{"compound": "cubic BaZrO3", "space_group": "Pm-3m, No. 221", "system": "+2% equibiaxial strain in (110)", "method": "GGA-PBEsol", "volume [Å³ per atom]": 15, "experiment": "unstrained BaZrO3 (Pm-3m): volume = 14.73 Å³/atom (diffraction)"}
{"compound": "LiInO2", "space_group": "P41212", "method": "MACE-MPA-0+D3(BJ) (machine-learned potential)", "volume [Å³ per atom]": 14}
{"compound": "ordered Ta0.5Nb0.5As0.5P0.5", "space_group": "Cm, No. 8", "system": "-2.25% equibiaxial strain in (010)", "method": "GGA-PBE", "volume [Å³ per atom]": 16}
{"compound": "cubic PbHfO3", "space_group": "Pm-3m", "method": "GGA-PBE", "volume [Å³ per atom]": 14, "experiment": "PbHfO3 (Pbam): volume = 14.10 Å³/atom (100 K, diffraction)"}
{"compound": "rocksalt AgBr", "space_group": "Fm-3m, No. 225", "method": "GFN1-xTB (tight binding)", "volume [Å³ per atom]": 25, "experiment": "volume = 24.04 Å³/atom (diffraction)"}
{"compound": "ordered PbTi0.5Zr0.5O3", "space_group": "P4mm, No. 99", "method": "vdW-DF-C09", "volume [Å³ per atom]": 13}
{"compound": "Sc5AlN6", "space_group": "C2/m", "method": "GGA-PBE", "volume [Å³ per atom]": 11}
{"compound": "SrSc2HfO6", "space_group": "Imm2, No. 44", "system": "+0.75% equibiaxial strain in (001)", "method": "MACE-MPA-0+D3(BJ) (machine-learned potential)", "volume [Å³ per atom]": 13}
{"compound": "ordered Cd0.5Hg0.5Te", "space_group": "P-6m2, No. 187", "system": "under 1 GPa", "method": "PET-OMAD-S (machine-learned potential)", "volume [Å³ per atom]": 32}
{"compound": "wurtzite MgTe", "space_group": "P63mc", "system": "+3% biaxial strain in the (10-10) plane", "method": "GGA-PBEsol", "volume [Å³ per atom]": 34, "experiment": "unstrained MgTe (P63mc): volume = 32.42 Å³/atom (diffraction)"}
{"compound": "ordered GaSe0.5S0.5", "space_group": "R3m, No. 160", "method": "PET-OMat-S+D3(BJ) (machine-learned potential)", "volume [Å³ per atom]": 23}
{"compound": "ordered Ge0.5Si0.5O2", "space_group": "I41md, No. 109", "method": "PET-OMat-S (machine-learned potential)", "volume [Å³ per atom]": 9}